According to PET-OMat-S (machine-learned potential), titanium monoantimonide (TiSb) [P6_3/mmc, hexagonal] has a volume of 21.9 Å³ per atom. At the DFT (PBE) level, NdNiAuSi3 [P-6m2, hexagonal] shows a volume of 16.9 Å³ per atom. According to DFT (PBE), Ge3Hf3N8 [Pm, monoclinic] has a volume of 14.7 Å³ per atom. According to DFT (PBE), Sn2SSe [P4/mmm, tetragonal] (uniaxial strain ε = -1.6% along [100]) has a volume of 26.3 Å³ per atom. According to DFT (PBEsol), AlB3P4 [P-43m, cubic] (uniaxial strain ε = +0.5% along [111]) has a volume of 13.7 Å³ per atom. According to DFT-LDA, Zn4TeSSe2 [P3m1, trigonal] (+1% (0001) biaxial strain) has a volume of 22.2 Å³ per atom. According to r2SCAN+rVV10, MoNi [R-3m, rhombohedral] has a volume of 13.1 Å³ per atom. When unstrained CdTe (F-43m) is measured, the volume is 34.01 Å³/atom (diffraction). At the DFT (PBEsol) level, cadmium telluride (CdTe) (+3% (111) biaxial strain) shows a volume of 35.1 Å³ per atom.